CaCu5-type SrCu5 (space group P6/mmm), +1.5% biaxial strain in the (0001) plane / PET-OMat-S (machine-learned potential) / cell volume per atom: 16.3 A^3/atom [experiment: unstrained SrCu5 (P6/mmm): volume = 16.21 Å³/atom (diffraction)]
Ti2WNbO8 (space group No. 8), +1% biaxial strain parallel to (001) / r²SCAN / longest Ti–X distance (X = first-shell neighbor): 2.198 Å / relative change in the (001) interplanar spacing: -0.527 %
Ge2STe (space group R-3m) / GGA-PBEsol / cell volume per atom: 22.2 A^3/atom
SnTiCd2O6 (space group No. 146) / mBJ / computed direct gap Eg,dir: 3.916 eV
SRO (SrRuO3) (space group No. 140), uniaxial [001] strain of +1% / PET-OMat-S (machine-learned potential) / E_strain: 0.688 meV/atom / tension-positive uniaxial stress: 1.792 GPa
Sn4Pt4YLa (space group No. 99) / PET-MAD-S 1.6 (machine-learned potential) / lowest zone-center optical phonon frequency (negative if imaginary): -37.47 cm-1
AlPt3 (space group No. 221) / CHGNet 0.3.0 (machine-learned potential) / polycrystalline longitudinal sound velocity: 3.766 km s⁻¹ / shear sound speed (polycrystalline): 1.309 km s⁻¹ / Debye temperature from elastic constants: 179.2 K
MoGeSi (space group No. 65), +2.4% strain along [001], no Poisson relaxation / PET-MAD-S 1.6 (machine-learned potential) / E_strain: 9.965 meV/atom / tension-positive uniaxial stress: 9.439 GPa